We ran r2SCAN+rVV10 on YGa3N4 (space group Cmmm, #65) (constrained to the YSc3N4 lattice) (remark: doubtful) and found that its density of states within about 0.2 eV of the Fermi level is 0.072 states/eV per atom.

We ran PET-OMAD-S (machine-learned potential) on HgZnSiSe4 (space group I-4, #82) and found that its formation energy is -0.4 eV per atom.

When Bi3Fe2AlO9 (space group Cmmm, #65) is calculated with DFT (PBEsol), the density of states within about 0.4 eV of the Fermi level is 0.357 states/eV per atom, the spin polarisation near the Fermi level is -56.49 % and the largest spin moment on one atom is 2.631 μB.

When a sheet of CrNb2S6 is calculated with DFT (PBEsol) (remark: doubtful), the density of states within about 0.2 eV of the Fermi level is 0.297 states/eV per atom.

We ran DFT (PBEsol) on In2HfGeO7 (space group Cm) and found that its density is 6.381 g/cm³, its mean distance to the nearest neighbour is 1.888 Å, its lattice constant a is 6.680 Å, its lattice constant b is 8.911 Å, its lattice constant c is 5.281 Å and its β of the conventional cell is 101.0 °.

When hexagonal-diamond Ge is calculated with DFT (PBEsol), the volume is 23 Å³ per atom. Experimentally, Ge (Fd-3m) has a volume of 22.64 Å³/atom (298 K, diffraction).

When HfGeZr2O8 (space group I-42m, #121) is calculated with MACE-MPA-0 (machine-learned potential), the formation energy is -3.1 eV per atom.

We ran DFT (PBEsol) on NiPt (space group Pm-3m, #221) and found that its density of states within about 0.2 eV of the Fermi level is 1.762 states/eV per atom and its mean Fermi velocity is 3.065 10⁵ m/s.